First-principles data

Q: What does PBE give for CsTlBr3 (space group Pm-3m) (-1.5% uniaxial strain along [110])?
A: The D_calc is 4.747 g/cm^3, the average nearest-neighbour interatomic distance is 3.164 Å, the shortest center-to-vertex distance in the Cs coordination polyhedron is 4.092 Å, the maximum first-shell bond length around cesium is 4.187 Å and the mean transverse normal strain is 0.536 %.

Task: estimate the HSE06@PBE result for La2O2Se (lanthanum oxyselenide) (space group P-3m1, trigonal) ((10-10) plane strained biaxially by +0.5%).
Answer: calculated electronic band gap 3.45 eV

Q: What does HSE06@PBE give for Mg2HfSnO6 (space group I4/m, tetragonal)?
A: The calculated electronic band gap is 3.84 eV.

Task: estimate the PBEsol result for CuS (copper(II) sulfide) (space group F-43m, cubic).
Answer: V/N 16.9 Å³ per atom
When CuS (P63/mmc) is measured, the volume is 16.82 Å³/atom (55 K, diffraction).

Q: What does r2SCAN give for Hf3NiSi4 (space group Pm, monoclinic) (under an applied pressure of 7.5 GPa)?
A: The density of states at the Fermi energy is 0.424 states/eV per atom.

Task: estimate the HSE06@PBE result for PbBr2 (lead bromide) (space group Pnma, orthorhombic) (-2% axial strain in the [100] direction).
Answer: calculated electronic band gap 3.24 eV

Task: estimate the rSCAN result for SnGe2Te3 (space group P-3m1, trigonal) (remark: doubtful: it includes the strain energy of another functional's geometry).
Answer: E_f -0.07 eV atom⁻¹

Q: What does PET-MAD-S 1.6 (machine-learned potential) give for Ga6P2AsSb3 (space group P3m1, trigonal)?
A: The K0 is 60 GPa.

Q: What does r2SCAN give for WMoO6 (space group Imma, orthorhombic) (+1.5% axial strain in the [010] direction) (remark: doubtful)?
A: The strain energy per atom is 4.385 meV per atom.

Task: estimate the LDA result for Ti6SnSb (space group P-6m2, hexagonal) (under an applied pressure of 7.5 GPa).
Answer: density of states within about 0.2 eV of the Fermi energy 1.170 states/eV per atom

Task: estimate the MS2 result for Ta2VNbO10 (space group Amm2, orthorhombic) (under an applied pressure of 20 GPa).
Answer: calculated electronic band gap 2.03 eV

Q: What does PET-OMAD-S+D3(BJ) (machine-learned potential) give for InGa3TeSe3 (space group P3m1, trigonal) ((0001) plane strained biaxially by -0.8%)?
A: The strain energy per atom is 1.026 meV per atom and the mean in-plane stress σ∥ (positive = tensile) is -0.814 GPa.

Q: What does GW (G₀W₀@LDA) give for BaSe (space group P63/mmc) (at 0.5 GPa, started as P63/mmc)?
A: The calculated electronic band gap is 2.54 eV.
Measurements on BaSe (NaCl type, Fm-3m) at ambient pressure find a band gap of 3.42 eV (single crystal, 2 K, indirect, X conduction band to Gamma valence band).

Q: What does PBE0@PBE give for a sheet of Al2TeSe (remark: doubtful)?
A: The electron affinity χ is 3.10 eV.

Q: What does SevenNet-0 (machine-learned potential) give for VPb3 (space group Pm-3n, cubic)?
A: The E_f is 0.45 eV atom⁻¹.

Q: What does PET-OMAD-S (machine-learned potential) give for Ga3AlO6 (space group R3, rhombohedral) ((0001) plane strained biaxially by +0.8%)?
A: The V/N is 9.5 Å³ per atom.